Relaxed structures from a DFT study of interstitial N in Sb2Se3 (Pnma)

They can include metastable forms and reference structures, such as a clean host or a free molecule. Learned potentials proposed many of the starting structures, and made any amorphous part.

A periodic cell (NSb24Se36, atomic moments summing to 0.7 μB), relaxed in r2SCAN+rVV10 with forces of up to 0.16 eV/Å left:
61
Lattice="0 0 -11.609 0 -11.9659 0 -12.0115 0 0" pbc="T T T"
Sb -4.256 -0.943 -11.155
Sb -4.272 -8.91 -11.135
Sb -4.278 -4.909 -11.141
Se -10.5 -9.037 -11.029
Se -10.519 -5.011 -11.027
Se -10.479 -0.994 -11.034
Se -6.653 -8.915 -10.089
Se -6.654 -4.936 -10.081
Se -6.658 -0.933 -10.071
Sb -11.715 -11.017 -9.701
Sb -11.727 -7.008 -9.703
Sb -11.67 -2.993 -9.629
Se -3.475 -10.91 -9.33
Se -3.48 -6.923 -9.321
Se -3.517 -2.929 -9.328
Se -9.521 -7.038 -8.155
Se -9.546 -10.987 -8.066
Se -9.515 -3.041 -8.08
Sb -5.661 -10.887 -7.787
Sb -5.653 -6.904 -7.762
Sb -5.709 -2.903 -7.776
Se -0.713 -4.948 -7.506
Se -0.718 -9.017 -7.423
Se -0.657 -1.023 -7.309
Sb -10.347 -9.012 -6.374
Se -4.501 -8.904 -6.394
Se -4.517 -4.88 -6.411
Se -4.514 -0.913 -6.422
Sb -10.429 -5.22 -6.297
Sb -10.285 -1.11 -6.271
Sb -1.699 -6.952 -5.63
Sb -1.745 -10.97 -5.364
Sb -1.768 -2.969 -5.357
Se -7.577 -10.946 -5.173
Se -7.566 -6.966 -5.181
N -11.627 -6.866 -5.189
Se -7.599 -2.976 -5.164
Se -11.375 -10.961 -4.347
Se -11.395 -3.069 -4.334
Sb -6.371 -8.961 -3.837
Sb -6.399 -4.968 -3.83
Sb -6.407 -0.979 -3.83
Se -2.378 -8.851 -3.684
Se -2.447 -5.075 -3.657
Se -2.546 -0.997 -3.579
Se -10.976 -6.892 -3.484
Se -8.514 -8.96 -2.219
Se -8.527 -4.891 -2.198
Se -8.554 -0.958 -2.226
Sb -0.327 -8.976 -1.972
Sb -0.404 -4.963 -1.96
Sb -0.407 -0.982 -1.94
Se -5.35 -10.912 -1.49
Se -5.365 -6.923 -1.485
Se -5.353 -2.928 -1.458
Se -1.637 -10.996 -0.634
Se -1.558 -6.98 -0.629
Se -1.659 -2.867 -0.584
Sb -7.73 -10.946 -0.422
Sb -7.738 -6.933 -0.429
Sb -7.731 -2.922 -0.397

A periodic cell (NSb24Se36, charge +1), relaxed in r2SCAN+rVV10 with forces of up to 0.32 eV/Å left:
61
Lattice="0 0 -11.609 0 -11.9659 0 -12.0115 0 0" pbc="T T T"
Sb -4.283 -4.959 -11.272
Sb -4.261 -8.947 -11.23
Sb -4.273 -0.955 -11.247
Se -10.489 -1.047 -10.954
Se -10.476 -9.042 -10.928
Se -10.258 -4.996 -10.729
Se -6.635 -8.982 -10.115
Se -6.63 -4.971 -10.135
Se -6.643 -0.954 -10.143
Sb -11.68 -11.014 -9.564
Sb -11.7 -7.127 -9.532
Sb -11.726 -2.935 -9.529
Se -3.477 -10.951 -9.402
Se -3.498 -6.965 -9.41
Se -3.516 -2.968 -9.414
Se -9.503 -11.012 -8.022
Se -9.507 -7.003 -8.019
Sb -5.728 -7.045 -7.99
Se -9.53 -3.017 -8.017
Sb -5.732 -2.869 -7.975
Sb -5.63 -10.933 -7.805
Se -0.634 -9.012 -7.319
Se -0.677 -4.997 -7.279
Se -0.64 -1.005 -7.28
Se -4.49 -4.934 -6.65
Se -4.503 -8.921 -6.454
Se -4.498 -0.977 -6.465
Sb -10.293 -9.031 -6.214
Sb -10.314 -5.026 -6.205
Sb -10.282 -1.003 -6.199
Sb -1.775 -10.987 -5.275
Sb -1.805 -6.972 -5.324
Sb -1.792 -3.004 -5.325
Se -7.547 -11.004 -5.194
Se -7.543 -6.94 -5.157
Se -7.555 -3.095 -5.14
Sb -5.906 -5.016 -4.352
Se -11.372 -10.976 -4.312
Se -11.402 -7.015 -4.308
Se -11.399 -3.006 -4.302
Sb -6.353 -8.982 -3.893
Sb -6.344 -1.047 -3.891
Se -2.749 -5.015 -3.647
Se -2.51 -8.974 -3.498
Se -2.512 -1.017 -3.493
Se -8.56 -8.965 -2.301
Se -8.559 -1.007 -2.307
Sb -0.317 -4.991 -2.099
Se -8.884 -4.986 -2.016
Sb -0.324 -8.954 -1.912
Sb -0.317 -1.008 -1.891
Se -5.383 -10.956 -1.549
Se -5.441 -6.941 -1.522
Se -5.43 -3.003 -1.522
N -10.488 -4.92 -0.976
Sb -7.801 -10.979 -0.582
Se -1.531 -10.953 -0.593
Se -1.425 -6.93 -0.564
Se -1.462 -3.035 -0.592
Sb -7.779 -7.052 -0.425
Sb -7.78 -2.921 -0.43

A periodic cell (NSb48Se72, atomic moments summing to 0.7 μB), relaxed in r2SCAN+rVV10:
121
Lattice="0 11.9659 11.609 0 11.9659 -11.609 -12.0115 0 11.609" pbc="T T T"
Se -0.624 10.967 -7.294
Se -0.624 14.96 -7.295
Sb -1.713 8.955 -5.367
Sb -1.706 12.964 -5.373
Sb -6.366 10.945 -3.848
Se -2.481 10.947 -3.583
Se -2.481 14.985 -3.584
Se -2.519 6.992 -3.547
Se -4.974 12.967 -2.311
Se -8.411 11.082 -2.147
Sb -0.349 2.995 -1.958
Sb -0.368 6.991 -1.956
Sb -0.355 10.968 -1.951
Sb -0.359 14.953 -1.957
Sb -0.363 18.921 -1.96
Se -5.38 9.041 -1.474
Se -5.389 16.878 -1.483
Se -1.545 5.001 -0.603
Se -1.57 8.995 -0.614
N -5.619 12.968 -0.601
Se -1.557 12.969 -0.604
Se -1.57 16.935 -0.612
Se -1.539 20.924 -0.604
Sb -7.769 8.975 -0.452
Sb -7.707 12.955 -0.142
Sb -4.275 7.045 0.475
Sb -4.406 11.116 0.545
Sb -4.397 14.832 0.537
Sb -4.274 18.896 0.47
Se -10.482 10.944 0.65
Se -6.652 7.003 1.529
Se -6.741 10.934 1.676
Se -6.737 14.99 1.669
Sb -11.654 12.966 1.997
Se -3.481 5.013 2.269
Se -3.509 9.048 2.266
Se -3.51 16.885 2.266
Se -3.486 20.904 2.267
Se -3.514 12.967 2.375
Se -9.488 8.96 3.568
Se -9.479 12.96 3.565
Se -9.484 16.96 3.566
Sb -5.653 5.011 3.837
Sb -5.661 20.934 3.842
Sb -5.645 8.973 3.876
Sb -5.648 16.97 3.876
Sb -5.709 12.973 3.978
Se -0.636 7.008 4.32
Se -0.658 10.975 4.343
Se -0.658 14.949 4.341
Se -0.64 18.924 4.324
Se -4.471 3 5.195
Se -4.457 6.973 5.217
Se -4.463 18.968 5.219
Se -4.468 22.936 5.186
Se -4.473 10.958 5.253
Se -4.476 14.982 5.255
Sb -10.26 6.958 5.367
Sb -10.256 10.959 5.372
Sb -10.253 14.962 5.367
Sb -10.25 18.965 5.376
Sb -1.708 5.004 6.241
Sb -1.741 8.972 6.274
Sb -1.746 12.962 6.286
Sb -1.741 16.95 6.278
Se -7.552 0.974 6.41
Se -7.617 5.046 6.396
Se -7.634 20.847 6.38
Se -7.556 8.966 6.484
Se -7.542 12.948 6.502
Se -7.566 16.923 6.483
Se -11.367 4.987 7.316
Se -11.342 8.969 7.3
Se -11.347 12.964 7.299
Se -11.343 16.954 7.297
Sb -6.39 2.976 7.751
Sb -6.399 6.943 7.791
Sb -6.417 18.958 7.776
Sb -6.358 10.935 7.855
Sb -6.362 14.959 7.861
Se -2.517 6.965 8.065
Se -2.524 10.964 8.09
Se -2.524 14.96 8.089
Se -8.553 6.96 9.388
Se -8.542 10.958 9.401
Se -8.545 14.952 9.406
Se -8.56 18.955 9.392
Se -8.425 2.868 9.462
Sb -0.351 10.956 9.651
Se -5.378 8.951 10.143
Se -5.379 16.97 10.147
Se -5.374 12.958 10.153
Se -1.53 12.964 11.007
Sb -7.771 4.969 11.163
Sb -7.751 8.952 11.209
Sb -7.759 12.95 11.203
Sb -7.75 16.951 11.214
Sb -4.265 10.951 12.072
Sb -4.267 14.983 12.067
Se -10.502 14.949 12.248
Se -10.486 3.008 12.258
Se -10.494 6.994 12.26
Se -10.499 10.971 12.25
Se -10.494 18.924 12.26
Se -6.655 6.945 13.127
Se -6.646 10.95 13.131
Se -6.648 14.965 13.131
Sb -11.667 5.003 13.623
Sb -11.688 8.982 13.617
Sb -11.683 12.966 13.606
Sb -11.689 16.947 13.612
Sb -11.669 20.93 13.617
Se -3.474 12.96 13.868
Se -9.506 8.992 15.164
Se -9.508 12.965 15.171
Se -9.507 16.932 15.163
Sb -5.643 12.969 15.431
Sb -10.28 10.97 16.98
Sb -10.282 14.952 16.983
Se -11.368 8.97 18.923
Se -11.374 12.962 18.94

A periodic cell (NSb48Se72, charge -3), relaxed in r2SCAN+rVV10:
121
Lattice="0 11.9659 11.609 0 11.9659 -11.609 -12.0115 0 11.609" pbc="T T T"
Se -0.657 10.955 -7.255
Se -0.654 14.963 -7.292
Sb -1.725 8.868 -5.411
Sb -1.752 12.856 -5.366
Se -2.547 6.965 -3.561
Se -2.502 10.905 -3.569
Sb -6.339 11.012 -3.608
Se -2.559 14.959 -3.582
Sb -0.279 14.956 -2.317
Se -8.565 10.982 -2.204
Sb -0.367 6.886 -2.07
Sb -0.256 19.144 -2.064
Sb -0.403 2.994 -2.035
Sb -0.246 10.777 -2.043
Se -5.391 8.933 -1.499
Se -5.362 12.911 -1.503
Se -5.354 17.002 -1.496
Se -1.544 12.814 -0.858
Se -1.547 17.105 -0.868
Se -1.564 4.983 -0.614
Se -1.544 8.924 -0.631
Se -1.547 20.996 -0.632
Sb -7.846 8.923 -0.483
Sb -7.639 13.032 -0.26
Sb -4.307 10.88 0.399
Sb -4.312 19.04 0.409
Sb -4.294 6.938 0.493
Se -10.46 11.037 0.636
Sb -3.438 14.964 0.809
N -1.471 14.968 1.425
Se -6.701 6.938 1.491
Se -6.66 10.927 1.525
Sb -0.3 13.278 1.49
Se -6.537 14.951 1.543
Sb -0.295 16.656 1.47
Sb -11.701 12.977 1.983
Se -3.545 4.964 2.288
Se -3.518 8.929 2.258
Se -3.518 20.997 2.267
Se -3.469 12.746 2.357
Se -3.47 17.176 2.361
Se -9.507 8.918 3.5
Se -9.519 12.938 3.561
Se -9.515 16.985 3.561
Sb -5.737 12.979 3.791
Sb -5.732 16.955 3.808
Sb -5.725 4.985 3.921
Sb -5.687 8.943 3.892
Sb -5.691 20.985 3.897
Se -0.635 11.026 4.342
Se -0.636 18.892 4.341
Se -0.655 6.996 4.35
Se -0.531 14.962 4.45
Se -4.478 14.958 5.097
Se -4.472 2.999 5.209
Sb -10.197 6.837 5.23
Se -4.463 6.954 5.203
Se -4.502 10.942 5.178
Se -4.501 18.975 5.182
Se -4.462 22.969 5.203
Sb -10.248 10.82 5.301
Sb -10.278 14.957 5.32
Sb -10.247 19.1 5.301
Sb -1.726 9.097 6.187
Sb -1.673 13.024 6.195
Sb -1.668 16.915 6.19
Sb -1.756 5.093 6.251
Se -7.518 8.967 6.439
Se -7.535 12.968 6.397
Se -7.529 16.947 6.394
Se -7.524 20.941 6.435
Se -7.492 1.007 6.536
Se -7.486 4.984 6.536
Se -11.369 8.921 7.291
Se -11.374 4.989 7.393
Se -11.39 12.972 7.353
Se -11.396 16.949 7.357
Sb -6.342 10.941 7.731
Sb -6.344 18.972 7.738
Sb -6.372 14.954 7.8
Sb -6.341 2.988 7.921
Sb -6.325 6.93 7.999
Se -2.513 7.051 8.038
Se -2.549 10.992 8.045
Se -2.56 14.962 8.055
Se -8.519 10.981 9.316
Se -8.545 14.956 9.324
Se -8.526 18.93 9.313
Se -8.554 6.967 9.408
Se -8.496 2.995 9.473
Sb -0.37 11.064 9.535
Se -5.391 9.023 10.12
Se -5.393 12.986 10.118
Se -5.39 16.928 10.12
Se -1.562 12.97 10.998
Sb -7.84 9.019 11.132
Sb -7.765 12.958 11.181
Sb -7.762 16.953 11.18
Sb -7.643 4.924 11.338
Se -10.436 10.797 12.065
Sb -4.29 11.018 12.108
Sb -4.298 14.957 12.065
Se -10.43 19.138 12.052
Se -10.464 6.923 12.243
Se -10.47 14.96 12.201
Se -10.516 2.997 12.264
Se -6.665 7.027 13.137
Se -6.698 11.014 13.11
Se -6.697 14.96 13.098
Sb -11.69 9.002 13.377
Sb -11.692 20.926 13.367
Sb -11.697 4.987 13.602
Se -3.54 12.991 13.905
Se -9.509 9.037 15.112
Se -9.481 12.998 15.079
Se -9.48 16.924 15.079
Sb -5.723 12.977 15.527
Sb -10.198 11.126 16.845
Sb -10.029 14.962 16.799
Se -11.375 9.038 18.9
Se -11.375 12.963 19

A periodic cell (NSb48Se72, charge -1), relaxed in r2SCAN+rVV10:
121
Lattice="0 11.9659 11.609 0 11.9659 -11.609 -12.0115 0 11.609" pbc="T T T"
Se -0.639 10.959 -7.304
Se -0.64 14.964 -7.308
Sb -1.731 8.952 -5.378
Sb -1.725 12.959 -5.385
Sb -6.33 10.97 -3.794
Se -2.499 10.937 -3.598
Se -2.505 14.98 -3.594
Se -2.541 6.989 -3.547
Se -4.966 12.937 -2.271
Se -8.408 11.094 -2.129
Sb -0.365 2.993 -1.964
Sb -0.387 6.993 -1.961
Sb -0.376 10.964 -1.961
Sb -0.378 14.955 -1.966
Sb -0.382 18.92 -1.964
Se -5.411 9.021 -1.46
Se -5.407 16.899 -1.461
Se -1.564 4.992 -0.617
Se -1.589 8.988 -0.624
Se -1.563 12.961 -0.608
Se -1.584 16.933 -0.622
Se -1.562 20.922 -0.614
N -5.629 12.958 -0.509
Sb -7.798 8.965 -0.449
Sb -7.723 12.959 -0.102
Sb -4.283 7.046 0.5
Sb -4.475 11.153 0.493
Sb -4.466 14.783 0.491
Sb -4.284 18.887 0.498
Se -10.523 10.946 0.642
Se -6.674 6.99 1.527
Se -6.769 10.908 1.709
Se -6.764 15.01 1.704
Sb -11.688 12.963 1.996
Se -3.51 5.005 2.268
Se -3.519 9.026 2.263
Se -3.521 16.896 2.26
Se -3.511 20.913 2.274
Se -3.545 12.963 2.366
Se -9.499 12.96 3.549
Se -9.504 16.967 3.549
Se -9.505 8.952 3.55
Sb -5.685 4.989 3.866
Sb -5.645 8.952 3.853
Sb -5.647 16.973 3.854
Sb -5.69 20.938 3.873
Sb -5.721 12.962 3.962
Se -0.662 7 4.305
Se -0.666 10.976 4.348
Se -0.663 14.943 4.344
Se -0.653 18.91 4.308
Se -4.453 2.981 5.161
Se -4.48 6.942 5.235
Se -4.478 18.976 5.232
Se -4.455 22.938 5.167
Se -4.497 10.946 5.253
Se -4.498 14.975 5.253
Sb -10.266 6.951 5.37
Sb -10.268 10.95 5.364
Sb -10.267 14.966 5.357
Sb -10.266 18.981 5.366
Sb -1.732 5.003 6.239
Sb -1.756 8.965 6.26
Sb -1.759 12.961 6.29
Sb -1.756 16.948 6.269
Se -7.517 0.996 6.425
Se -7.652 5.075 6.375
Se -7.663 20.819 6.357
Se -7.585 8.985 6.471
Se -7.564 12.956 6.492
Se -7.59 16.92 6.469
Se -11.383 4.986 7.318
Se -11.362 8.964 7.291
Se -11.365 12.96 7.292
Se -11.36 16.959 7.293
Sb -6.441 18.968 7.748
Sb -6.32 2.982 7.797
Sb -6.433 6.94 7.762
Sb -6.384 10.939 7.853
Sb -6.382 14.966 7.852
Se -2.543 6.965 8.067
Se -2.54 10.951 8.087
Se -2.545 14.965 8.092
Se -8.583 6.952 9.383
Se -8.565 10.963 9.402
Se -8.563 14.949 9.4
Se -8.584 18.954 9.385
Se -8.398 2.853 9.478
Sb -0.368 10.955 9.649
Se -5.396 8.953 10.14
Se -5.392 12.954 10.147
Se -5.393 16.963 10.143
Se -1.553 12.958 10.992
Sb -7.795 4.973 11.161
Sb -7.765 8.953 11.2
Sb -7.769 12.953 11.207
Sb -7.762 16.95 11.2
Sb -4.289 10.94 12.075
Sb -4.289 14.987 12.06
Se -10.523 3.01 12.249
Se -10.515 14.946 12.248
Se -10.524 7.004 12.257
Se -10.518 10.968 12.251
Se -10.52 18.922 12.258
Se -6.675 6.963 13.135
Se -6.673 10.952 13.126
Se -6.667 14.962 13.123
Sb -11.697 5.005 13.619
Sb -11.719 8.979 13.623
Sb -11.692 12.96 13.603
Sb -11.708 16.938 13.617
Sb -11.698 20.921 13.617
Se -3.493 12.96 13.855
Se -9.523 8.997 15.151
Se -9.519 12.956 15.173
Se -9.527 16.925 15.158
Sb -5.655 12.961 15.436
Sb -10.284 10.962 16.989
Sb -10.284 14.948 16.99
Se -11.385 8.967 18.924
Se -11.383 12.956 18.944

A periodic cell (NSb48Se72, charge +1), relaxed in r2SCAN+rVV10:
121
Lattice="0 11.9659 11.609 0 11.9659 -11.609 -12.0115 0 11.609" pbc="T T T"
Sb -0.177 12.38 -9.964
Se -0.68 14.9 -7.292
Se -0.707 10.846 -7.235
Sb -1.769 8.949 -5.363
Sb -1.755 12.909 -5.384
Sb -6.356 10.935 -3.811
Se -2.529 14.87 -3.555
Se -2.473 6.973 -3.5
Se -2.524 10.903 -3.542
Sb -0.215 3.062 -2.181
Se -8.531 10.943 -2.244
Sb -0.37 10.932 -1.961
Sb -0.364 14.87 -2
Sb -0.389 18.824 -2.039
Sb -0.334 6.99 -1.88
Se -5.352 8.949 -1.504
Se -5.376 12.942 -1.479
Se -5.324 16.934 -1.513
Se -1.431 4.993 -0.599
Se -1.546 8.965 -0.553
Se -1.548 12.889 -0.609
Se -1.539 16.83 -0.617
Se -1.538 20.835 -0.637
Sb -7.734 8.929 -0.461
Sb -7.75 12.945 -0.446
Sb -4.256 6.955 0.445
Sb -4.243 14.96 0.444
Sb -4.244 18.948 0.441
Sb -4.275 10.959 0.461
Se -10.468 10.646 0.611
Se -6.641 6.944 1.491
Se -6.661 10.941 1.506
Se -6.624 14.946 1.497
N -10.661 13.735 1.878
Se -3.471 4.96 2.252
Se -3.484 8.945 2.261
Se -3.463 12.943 2.259
Se -3.462 16.934 2.255
Se -3.469 20.926 2.252
Se -9.482 13.243 3.264
Se -9.536 8.84 3.54
Se -9.537 17.021 3.63
Sb -5.645 4.968 3.808
Sb -5.662 8.953 3.804
Sb -5.64 12.951 3.802
Sb -5.626 16.934 3.829
Sb -5.637 20.916 3.823
Se -0.677 6.997 4.434
Se -0.67 10.932 4.392
Se -0.659 14.897 4.38
Se -0.661 18.828 4.366
Se -4.484 2.964 5.182
Se -4.483 6.962 5.182
Se -4.493 10.945 5.184
Se -4.463 14.929 5.192
Se -4.447 18.925 5.191
Se -4.469 22.911 5.179
Sb -10.221 6.877 5.264
Sb -10.288 14.888 5.296
Sb -10.385 10.772 5.463
Sb -10.29 18.874 5.453
Sb -1.758 4.877 6.22
Sb -1.815 8.893 6.317
Sb -1.778 12.936 6.306
Sb -1.738 16.968 6.275
Se -7.545 0.966 6.436
Se -7.547 4.959 6.43
Se -7.572 8.941 6.41
Se -7.621 12.939 6.375
Se -7.543 16.943 6.426
Se -7.527 20.914 6.44
Se -11.31 8.94 7.227
Se -11.374 12.877 7.271
Se -11.408 16.901 7.34
Se -11.377 4.959 7.364
Sb -6.418 10.951 7.74
Sb -6.405 14.917 7.746
Sb -6.363 2.963 7.776
Sb -6.378 6.952 7.789
Sb -6.34 18.917 7.802
Se -2.584 6.885 8.074
Se -2.592 10.969 8.137
Se -2.505 14.928 8.152
Se -8.531 18.915 9.343
Se -8.526 2.972 9.361
Se -8.532 6.957 9.369
Se -8.559 10.946 9.357
Se -8.549 14.921 9.352
Sb -0.342 10.798 9.499
Se -5.358 8.958 10.103
Se -5.362 12.932 10.104
Se -5.355 16.915 10.084
Se -1.396 13.043 10.996
Sb -7.727 16.915 11.145
Sb -7.688 4.977 11.177
Sb -7.738 8.959 11.156
Sb -7.74 12.939 11.158
Sb -4.273 10.943 12.027
Sb -4.262 14.929 12.044
Se -10.469 14.841 12.249
Se -10.455 18.748 12.21
Se -10.322 3.165 12.327
Se -10.452 7.013 12.295
Se -10.471 10.933 12.284
Se -6.631 6.957 13.097
Se -6.64 10.94 13.103
Se -6.644 14.934 13.095
Sb -11.695 20.678 13.498
Sb -11.704 5.076 13.605
Sb -11.671 8.986 13.649
Sb -11.692 12.898 13.623
Sb -11.692 16.807 13.558
Se -3.52 12.949 13.861
Se -9.494 16.83 15.138
Se -9.499 8.936 15.23
Se -9.516 12.902 15.208
Sb -5.68 12.94 15.441
Sb -10.271 10.915 16.976
Sb -10.277 14.902 16.999
Se -11.409 12.932 18.996
Se -11.462 8.965 19.063

A periodic cell (NSb48Se72, charge +3), relaxed in r2SCAN+rVV10:
121
Lattice="0 11.9659 11.609 0 11.9659 -11.609 -12.0115 0 11.609" pbc="T T T"
Se -0.654 14.931 -7.328
Se -0.641 10.907 -7.224
Sb -1.755 8.993 -5.297
Sb -1.761 12.935 -5.317
Sb -6.355 10.963 -3.878
Se -2.7 6.988 -3.57
Se -2.53 14.974 -3.56
Se -2.519 11.006 -3.484
Se -8.548 10.94 -2.307
Sb -0.413 6.933 -2.224
Sb -0.359 14.987 -1.99
Sb -0.326 18.96 -1.953
Sb -0.305 2.966 -1.94
Sb -0.321 10.969 -1.934
Se -5.348 8.988 -1.525
Se -5.377 12.957 -1.518
Se -5.395 16.983 -1.52
Se -1.456 4.996 -0.669
Se -1.359 8.91 -0.605
Sb -7.801 12.948 -0.568
Se -1.531 13.021 -0.597
Se -1.548 16.992 -0.644
Se -1.558 20.926 -0.636
Sb -7.735 8.967 -0.485
Sb -4.258 6.996 0.333
Sb -4.257 11.044 0.411
Sb -4.281 15.009 0.387
Sb -4.312 18.96 0.417
Se -10.469 10.918 0.615
Se -6.698 14.982 1.427
Se -6.607 6.986 1.464
Se -6.618 10.977 1.518
Sb -11.709 12.876 1.954
Se -3.465 4.996 2.203
Se -3.465 8.988 2.206
Se -3.528 13.035 2.227
Se -3.511 16.968 2.217
Se -3.501 20.941 2.228
Se -9.491 8.949 3.542
Se -9.498 12.906 3.544
Se -9.525 16.948 3.497
Sb -5.672 4.89 3.627
Sb -5.687 9.087 3.6
Sb -5.663 16.969 3.813
Sb -5.653 20.948 3.811
Sb -5.659 12.994 3.869
Se -0.658 6.981 4.25
Se -0.609 10.979 4.176
Se -0.643 15.036 4.381
Se -0.668 18.961 4.389
Se -4.436 6.996 5.029
Se -4.492 2.987 5.145
Se -4.523 10.983 5.151
Se -4.462 14.993 5.199
Se -4.473 18.944 5.171
Se -4.452 22.911 5.194
Sb -10.243 6.992 5.312
Sb -10.228 11.032 5.309
Sb -10.278 18.939 5.302
Sb -10.306 14.954 5.4
Sb -1.747 4.974 6.211
Sb -1.749 8.959 6.237
Sb -1.787 13.018 6.322
Sb -1.765 16.976 6.251
Se -7.54 1.012 6.415
Se -7.544 12.936 6.437
Se -7.579 16.951 6.406
Se -7.567 20.942 6.398
Se -7.543 5.05 6.483
Se -7.571 8.878 6.55
Se -11.362 16.949 7.241
Sb -5.926 6.966 7.256
Se -11.351 12.987 7.278
Se -11.46 5.082 7.511
Se -11.419 8.882 7.522
Sb -6.388 18.94 7.748
Sb -6.343 3.012 7.768
Sb -6.362 10.922 7.828
Sb -6.375 14.953 7.751
Se -2.483 7 8.022
Se -2.544 10.958 8.055
Se -2.517 14.91 8.095
Se -8.537 2.977 9.338
Se -8.553 14.976 9.328
Se -8.551 18.949 9.343
Se -8.568 11.004 9.368
Se -8.989 7.039 9.476
Sb -0.37 10.947 9.622
Se -5.529 8.922 10.117
Se -5.392 12.976 10.102
Se -5.349 16.948 10.093
N -10.518 6.505 10.432
Se -1.537 12.922 11.007
Sb -7.79 12.971 11.105
Sb -7.744 16.959 11.116
Sb -7.696 4.904 11.25
Sb -7.849 9.04 11.259
Sb -4.319 10.931 12.023
Sb -4.251 14.906 12.035
Se -10.469 15.058 12.211
Se -10.479 18.966 12.207
Se -10.503 2.897 12.271
Se -10.407 6.874 12.264
Se -10.511 11.093 12.315
Se -6.686 6.985 13.11
Se -6.687 10.984 13.11
Se -6.611 14.973 13.143
Sb -11.718 13.105 13.543
Sb -11.684 17.003 13.563
Sb -11.678 20.933 13.566
Sb -11.753 4.84 13.655
Sb -11.75 9.196 13.779
Se -3.492 12.908 13.831
Se -9.473 8.95 15.097
Se -9.5 13.059 15.146
Se -9.485 17 15.133
Sb -5.644 12.939 15.434
Sb -10.22 14.932 16.891
Sb -10.282 10.981 16.988
Se -11.349 9 18.835
Se -11.349 12.924 18.836

A periodic cell (NSb48Se72, charge -2, atomic moments summing to 0.7 μB), relaxed in r2SCAN+rVV10:
121
Lattice="0 11.9659 11.609 0 11.9659 -11.609 -12.0115 0 11.609" pbc="T T T"
Se -0.656 10.965 -7.255
Se -0.65 14.968 -7.3
Sb -1.721 8.895 -5.404
Sb -1.762 12.876 -5.368
Sb -6.344 11.022 -3.657
Se -2.55 6.976 -3.557
Se -2.55 14.968 -3.581
Se -2.507 10.944 -3.546
Sb -0.253 14.969 -2.348
Se -8.551 11.001 -2.207
Sb -0.359 6.893 -2.077
Sb -0.257 19.142 -2.074
Sb -0.398 3.003 -2.046
Sb -0.246 10.801 -2.042
Se -5.379 8.957 -1.5
Se -5.347 12.928 -1.521
Se -5.343 17.001 -1.511
Se -1.54 12.864 -0.836
Se -1.546 17.083 -0.846
Se -1.545 8.928 -0.652
Se -1.538 21.01 -0.651
Se -1.556 4.984 -0.618
Sb -7.82 8.945 -0.472
Sb -7.638 13.019 -0.308
Sb -4.314 10.899 0.376
Sb -4.308 19.035 0.383
Sb -4.288 6.942 0.484
Se -10.456 11.033 0.622
Sb -3.578 14.972 0.797
N -1.469 14.983 1.337
Se -6.696 6.949 1.483
Se -6.656 10.938 1.519
Sb -0.248 13.252 1.49
Se -6.481 14.965 1.516
Sb -0.242 16.719 1.467
Sb -11.696 12.985 1.962
Se -3.513 8.936 2.24
Se -3.539 4.97 2.275
Se -3.508 20.999 2.25
Se -3.458 12.805 2.365
Se -3.456 17.129 2.374
Se -9.517 8.921 3.492
Se -9.512 12.934 3.547
Se -9.505 16.999 3.543
Sb -5.738 12.983 3.814
Sb -5.738 16.96 3.818
Sb -5.72 4.988 3.9
Sb -5.682 8.945 3.863
Sb -5.676 20.991 3.875
Se -0.649 7.006 4.348
Se -0.661 11.015 4.339
Se -0.665 18.925 4.349
Se -0.618 14.974 4.385
Se -4.496 14.965 5.127
Se -4.478 3.007 5.204
Sb -10.224 6.844 5.233
Se -4.466 6.955 5.189
Se -4.497 10.949 5.157
Se -4.487 18.98 5.162
Se -4.462 22.981 5.191
Sb -10.24 10.83 5.28
Sb -10.27 14.964 5.3
Sb -10.231 19.1 5.275
Sb -1.76 5.091 6.236
Sb -1.724 9.091 6.188
Sb -1.707 13.02 6.197
Sb -1.705 16.943 6.202
Se -7.526 8.962 6.42
Se -7.535 12.962 6.393
Se -7.533 16.965 6.393
Se -7.528 20.968 6.419
Se -7.512 1.019 6.506
Se -7.515 4.982 6.506
Se -11.375 8.939 7.314
Se -11.395 12.986 7.344
Se -11.395 16.957 7.342
Se -11.39 4.992 7.357
Sb -6.355 10.938 7.724
Sb -6.356 18.986 7.728
Sb -6.37 14.96 7.801
Sb -6.351 2.995 7.884
Sb -6.343 6.932 7.952
Se -2.515 7.033 8.049
Se -2.556 11.006 8.039
Se -2.566 14.972 8.055
Se -8.52 10.966 9.313
Se -8.551 14.967 9.319
Se -8.52 18.958 9.312
Se -8.556 6.961 9.4
Se -8.49 2.999 9.456
Sb -0.366 11.076 9.519
Se -5.383 9.007 10.121
Se -5.399 12.989 10.099
Se -5.399 16.939 10.09
Se -1.553 12.988 10.989
Sb -7.825 9.005 11.134
Sb -7.763 12.953 11.171
Sb -7.762 16.965 11.162
Sb -7.635 4.938 11.309
Sb -4.297 14.967 12.046
Se -10.458 10.846 12.085
Sb -4.278 11.02 12.096
Se -10.448 19.105 12.079
Se -10.465 6.939 12.234
Se -10.465 14.979 12.204
Se -10.494 3.003 12.257
Se -6.649 7.027 13.13
Se -6.688 11.017 13.092
Se -6.696 14.964 13.073
Sb -11.698 9.009 13.374
Sb -11.699 20.937 13.368
Sb -11.695 4.989 13.58
Se -3.537 13.002 13.885
Se -9.513 9.052 15.098
Se -9.515 12.996 15.053
Se -9.521 16.95 15.055
Sb -5.716 12.99 15.508
Sb -10.114 14.972 16.743
Sb -10.221 11.135 16.838
Se -11.377 9.041 18.908
Se -11.393 12.983 18.966
